Task: estimate the r2SCAN+rVV10 result for FeTa2Te6 (C2/m).
Answer: mean atomic volume 28 Å^3/atom

Q: What does r2SCAN+rVV10 give for monoclinic AlCdSbSe (Cc)?
A: The mean atomic volume is 28 Å^3/atom.

Task: estimate the DFT (r2SCAN) result for monoclinic RuAg4O5 (P2/c).
Answer: mean atomic volume 14 Å^3/atom

Q: What does DFT (r2SCAN) give for K2NiF4-type MoSr2O4?
A: The mean atomic volume is 14 Å^3/atom.

Task: estimate the DFT (r2SCAN) result for SrTiO2(TeO3) (P-1).
Answer: mean atomic volume 14 Å^3/atom

Q: What does r2SCAN+rVV10 give for rhombohedral BiTlTeSe (R-3m)?
A: The mean atomic volume is 32 Å^3/atom.

Task: estimate the r2SCANh result for trigonal B2O3 (P3_2).
Answer: mean atomic volume 7 Å^3/atom
As measured, B2O3 (P3121) has a volume of 9.05 Å³/atom (diffraction).

Q: What does r2SCAN+rVV10 give for Y2FeS4 (R-3m)?
A: The mean atomic volume is 23 Å^3/atom.

Task: estimate the r2SCAN+rVV10 result for triclinic HfAl2Te5 (P-1).
Answer: mean atomic volume 34 Å^3/atom

Task: estimate the DFT (r2SCAN) result for monoclinic AgCaSe2 (C2/m).
Answer: mean atomic volume 24 Å^3/atom

Q: What does r2SCAN+U+rVV10 give for orthorhombic PdCu3O4 (Cmmm)?
A: The mean atomic volume is 11 Å^3/atom.

Q: What does DFT (r2SCAN) give for monoclinic Fe2Zn3Ba4Si3O16 (P2_1)?
A: The mean atomic volume is 15 Å^3/atom.

Task: estimate the DFT (r2SCAN) result for orthorhombic Sn3Ga2Sr (Pnma).
Answer: mean atomic volume 29 Å^3/atom

Task: estimate the r2SCAN+U result for K13Fe17O32 (I-4).
Answer: mean atomic volume 16 Å^3/atom

Task: estimate the DFT (r2SCAN) result for monoclinic Ti2GeWN6 (Pc).
Answer: mean atomic volume 12 Å^3/atom

Task: estimate the r2SCAN+rVV10 result for NbNiAs2 (Pnma) (no spin).
Answer: mean atomic volume 16 Å^3/atom
Experiment gives NbNiAs2 (Pnma) a volume of 15.42 Å³/atom (diffraction).

Task: estimate the DFT (r2SCAN) result for tetragonal Al2MgO4 (I-4).
Answer: mean atomic volume 12 Å^3/atom
Experiment gives Al2MgO4 (Fd-3m) a volume of 9.42 Å³/atom (diffraction).

Task: estimate the r2SCAN+U+rVV10 result for triclinic MoV2O7 (P-1).
Answer: mean atomic volume 10 Å^3/atom

Q: What does DFT (r2SCAN) give for orthorhombic Cu3V5Nb2 (Pmm2)?
A: The mean atomic volume is 14 Å^3/atom.

Q: What does DFT (r2SCAN) give for Cs3OI (Pm-3m)?
A: The mean atomic volume is 40 Å^3/atom.

Q: What does DFT (r2SCAN) give for orthorhombic V2P (Pnnm) (without spin polarization)?
A: The mean atomic volume is 13 Å^3/atom.

Q: What does r2SCAN+U give for Er2Mn2O7 (Fd-3m)?
A: The mean atomic volume is 11 Å^3/atom.
Experiment gives it a volume of 10.94 Å³/atom (diffraction).

Task: estimate the r2SCAN+rVV10 result for monoclinic RhGa2CuS5 (Cm).
Answer: mean atomic volume 19 Å^3/atom

Task: estimate the r2SCAN+rVV10 result for triclinic Sn2Pd2S15 (P1).
Answer: mean atomic volume 24 Å^3/atom

Task: estimate the r2SCAN+rVV10 result for monoclinic NbAg2O3 (P2_1/c).
Answer: mean atomic volume 13 Å^3/atom

Q: What does r2SCAN+rVV10 give for triclinic BiSn2F (P1)?
A: The mean atomic volume is 28 Å^3/atom.

Q: What does DFT (r2SCAN) give for cubic SnMn3Nb12 (Fm-3)?
A: The mean atomic volume is 18 Å^3/atom.

Q: What does r2SCAN+U give for hexagonal CoO?
A: The mean atomic volume is 12 Å^3/atom.
Measurements on CoO (Fm-3m) find a volume of 9.65 Å³/atom (diffraction).

Task: estimate the DFT (r2SCAN) result for tetragonal Hf2Si (I4/mcm).
Answer: mean atomic volume 19 Å^3/atom

Q: What does r2SCAN+U give for Cu5V2O10 (P-3m1)?
A: The mean atomic volume is 17 Å^3/atom.
In the lab, Cu5V2O10 (P21/c) shows a volume of 11.50 Å³/atom (diffraction).

Q: What does r2SCAN+rVV10 give for monoclinic WOI2 (C2/m)?
A: The mean atomic volume is 25 Å^3/atom.

Q: What does r2SCAN+U give for Ti3Ru2O10 (P42/mnm)?
A: The mean atomic volume is 11 Å^3/atom.